GGA-PBEsol gives ordered LiTa0.5Nb0.5O3 [R3] a mean electronic relative permittivity of 5.380, a long-wavelength refractive index (mean over directions) of 2.320 and a birefringence (extraordinary less ordinary index) of 0.004. GGA-PBE gives LaLuAl2O6 [R3] a mean electronic relative permittivity of 4.249, a long-wavelength refractive index (mean over directions) of 2.061 and a birefringence (extraordinary less ordinary index) of -0.046. GGA-PBEsol predicts that MgSnPbBr6 [P312] has a mean electronic relative permittivity of 5.254 and a long-wavelength refractive index (mean over directions) of 2.292. GGA-PBE predicts that ordered Mg0.75Zn0.25S [P-43m] has a mean electronic relative permittivity of 4.438, a long-wavelength refractive index (mean over directions) of 2.107 and a birefringence (extraordinary less ordinary index) of 0.000. PBEsol+D3(BJ)-ATM predicts that ordered Al0.25Ga0.75N [P-43m] has a mean electronic relative permittivity of 5.506. GGA-PBE predicts that As2S6Zr [P42/m] (remark: doubtful) has a mean electronic relative permittivity of 7.457 and a long-wavelength refractive index (mean over directions) of 2.731. GGA-PBE predicts that Na3SSbSe3 [R3m] (remark: doubtful) has a mean electronic relative permittivity of 5.573 and a long-wavelength refractive index (mean over directions) of 2.361. Experimentally, LuTaO4 (P2/c) has an electronic permittivity of 4.18 (M'-type fergusonite, P2/a, ceramic, 300 K, infrared reflectivity fit). r²SCAN gives M'-type lutetium orthotantalate a mean electronic relative permittivity of 4.404 and a long-wavelength refractive index (mean over directions) of 2.098.